{"compound": "OsSnO", "space_group": "Pmn21", "method": "DFT-PBE", "remark": "doubtful: it relaxed to a cell whose proportions differ from the given one's by over 8%", "enthalpy of formation [eV atom⁻¹]": -0.15}
{"compound": "Nb2AsP", "space_group": "Imm2", "system": "+1.5% uniaxial strain along [001]", "method": "DFT-PBEsol", "remark": "doubtful", "density of electronic states g(E) within roughly 0.2 eV on either side of the Fermi level [states/eV per atom]": 0.183}
{"compound": "hexagonal CoAg", "space_group": "P-6m2", "system": "uniaxially strained by -2.4% along [11-20]", "method": "DFT (LDA)", "total magnetic moment per atom [μ_B/atom]": 0.80}
{"compound": "B2 AlCo", "space_group": "Pm-3m", "method": "DFT-r2SCAN", "mean atomic volume [Å³ per atom]": 11.2}
{"compound": "monoclinic SnGe3Si2N8", "space_group": "Pm", "system": "uniaxially strained by +0.8% along [010]", "method": "DFT-PBEsol", "mean atomic volume [Å³ per atom]": 12.4}
{"compound": "orthorhombic In2GaP3", "space_group": "Imm2", "method": "DFT-PBEsol", "enthalpy of formation [eV atom⁻¹]": -0.26}
{"compound": "monoclinic InGa2AlS6", "space_group": "Cm", "method": "DFT-PBE", "remark": "doubtful", "directionally averaged hole effective mass (harmonic mean) [m_0]": 1.076}
{"compound": "cubic C", "space_group": "Fd-3m", "method": "DFT-r2SCAN", "νH": 0.068, "Vickers hardness (empirical model) [GPa]": 83.30, "polycrystalline longitudinal sound velocity [km s⁻¹]": 18.32, "polycrystalline transverse sound velocity [km s⁻¹]": 12.47, "elastic-constant Debye temperature TD [K]": 2276, "measured": "Poisson's ratio = 0.07 (diamond, 298 K), Knoop hardness = 7000 kgf/mm², or 68.65 GPa (diamond, natural), longitudinal speed of sound = 18.2 km/s (cubic), transverse speed of sound = 12.8 km/s (diamond), Debye temperature = 2230 K (compiled low-temperature limit)"}
{"compound": "K2CoZn2O4", "space_group": "C2/c", "method": "PBE+U", "enthalpy of formation [eV atom⁻¹]": -1.60}
{"compound": "monoclinic Sc3InAl2N6", "space_group": "C2", "method": "PET-OMat-S (machine-learned potential)", "lowest Γ-point phonon frequency excluding acoustic modes (imaginary reported as negative) [cm⁻¹]": 153.1}
{"compound": "GaAl2As3", "space_group": "Cc", "method": "PBE+D3(BJ)", "directionally averaged hole effective mass (harmonic mean) [m_0]": 0.190}
{"compound": "tetragonal SrTiO3", "space_group": "P4mm", "method": "DFT-PBEsol", "calculated band-gap energy [eV]": 1.82, "measured": "SrTiO3 (cubic perovskite, Pm-3m): band gap = 3.2 eV"}
{"compound": "cubic ScIn3N4", "space_group": "Pm-3m", "system": "-4.5% (001) biaxial strain", "method": "DFT-PBE", "mean atomic volume [Å³ per atom]": 12.3}
{"compound": "trigonal In2Al5BN8", "space_group": "P3m1", "system": "pressure: 1.5 GPa", "method": "DFT-PBE", "ΔV/V [%]": -0.847}
{"compound": "hexagonal Cu2NbN2Br", "space_group": "P-6m2", "system": "+4.5% (10-10) biaxial strain", "method": "PET-MAD-S 1.6 (machine-learned potential)", "energy relative to the unstrained structure [meV per atom]": 37.02, "mean biaxial stress (tension positive) [GPa]": 9.667}
{"compound": "orthorhombic NbMo2ReS8", "space_group": "Imm2", "system": "-0.75% (010) biaxial strain", "method": "PBE+D3(BJ)", "energy relative to the unstrained structure [meV per atom]": 1.913, "mean biaxial stress (tension positive) [GPa]": -2.148}
{"compound": "hexagonal WC", "space_group": "P63mc", "system": "in the unit cell of WN", "method": "DFT-PBE", "remark": "doubtful", "density of electronic states g(E) within roughly 0.2 eV on either side of the Fermi level [states/eV per atom]": 0.229}
{"compound": "WS2", "system": "ultrathin sheet", "method": "DFT-PBE", "a-axis length [Å]": 3.200, "unit-cell edge length b [Å]": 5.723, "mean nearest-neighbour distance [Å]": 2.427, "distance between the outermost atomic planes [Å]": 3.492, "shortest center-to-vertex distance in the W coordination polyhedron [Å]": 2.404, "d_max from W to its first coordination shell [Å]": 2.776}
{"compound": "diamond-cubic Ge", "method": "DFT-PBE", "modulus of rigidity (Hill average) [GPa]": 44.21, "polycrystalline Young's modulus (Hill) [GPa]": 106.5, "C11 [GPa]": 104.5, "C12 [GPa]": 37.86, "C44 [GPa]": 53.40, "νH": 0.205, "measured": "shear modulus = 55.3 GPa, Young's modulus = 138 GPa, C11 = 128.35 GPa (single crystal, 298 K), C12 = 48.23 GPa (single crystal, 298 K), C44 = 67 GPa (single crystal, 293 K, ultrasonic), Poisson's ratio = 0.278 (close to -s12/s11, cube-axis value)"}
{"compound": "δ′-NbN", "space_group": "P63/mmc", "method": "WC", "remark": "doubtful", "average band velocity magnitude at EF [10⁵ m/s]": 4.029}
{"compound": "tetragonal MgLaLuS4", "space_group": "I4mm", "method": "vdW-DF-C09", "remark": "doubtful: it includes the strain energy of another functional's geometry", "enthalpy of formation [eV atom⁻¹]": -1.94}
{"compound": "cubic AlP", "system": "+1.2% (110) biaxial strain", "method": "SevenNet-l3i5+D3(BJ) (machine-learned potential)", "mean atomic volume [Å³ per atom]": 20.5}
{"compound": "orthorhombic Mg3CdN2I2", "space_group": "Cmm2", "system": "uniaxially strained by +2.4% along [010]", "method": "DFT-PBEsol", "a-axis length [Å]": 7.459, "unit-cell edge length b [Å]": 7.799, "c-axis lattice parameter [Å]": 6.128, "mass density [g/cc]": 4.352, "mean nearest-neighbour distance [Å]": 2.275, "shortest center-to-vertex distance in the Mg coordination polyhedron [Å]": 2.052}
{"compound": "InY2AlN4", "space_group": "P3m1", "system": "P3m1 order with 10% unlike pairs", "method": "MACE-MPA-0 (machine-learned potential)", "energy difference ΔE with respect to the P3m1 arrangement having 40% dissimilar-atom pairs [meV per atom]": -0.398}
{"compound": "rhombohedral RbLiTa2O6", "space_group": "R3", "system": "in the unit cell of KLiTa2O6", "method": "DFT-PBE", "calculated band-gap energy [eV]": 2.65}
{"compound": "orthorhombic MnFe2Co3", "space_group": "Cmmm", "method": "DFT-PBEsol", "remark": "doubtful: it includes the strain energy of another functional's geometry", "enthalpy of formation [eV atom⁻¹]": 0.00}
{"compound": "orthorhombic ZrW3Si4", "space_group": "Cmc21", "system": "in the unit cell of ZrTi3Si4", "method": "DFT-r2SCAN", "mean nearest-neighbour distance [Å]": 2.491, "average distance from the W site to its 7 nearest neighbors [Å]": 2.671}
{"compound": "trigonal GaAl2B3As6", "space_group": "P3m1", "method": "DFT-r2SCAN", "mean atomic volume [Å³ per atom]": 18.2}
{"compound": "orthorhombic Pd3Nb2S8", "space_group": "Pbam", "system": "-0.75% (001) biaxial strain", "method": "r²SCANh", "calculated band-gap energy [eV]": 1.36}
{"compound": "CrB-type CaSi", "space_group": "Cmcm", "system": "pressure: 2 GPa", "method": "PET-OMat-S (machine-learned potential)", "mean atomic volume [Å³ per atom]": 23.0, "measured": "CaSi (Cmcm) at ambient pressure: volume = 24.22 Å³/atom (diffraction)"}
{"compound": "cubic AuIn2", "space_group": "Fm-3m", "method": "MACE-MPA-0 (machine-learned potential)", "mean atomic volume [Å³ per atom]": 25.0, "measured": "volume = 22.91 Å³/atom (diffraction)"}
{"compound": "rhombohedral PbCaF4", "space_group": "R-3m", "method": "PBE+D3(BJ)", "remark": "without LO-TO splitting", "highest Γ-point phonon frequency [cm⁻¹]": 313}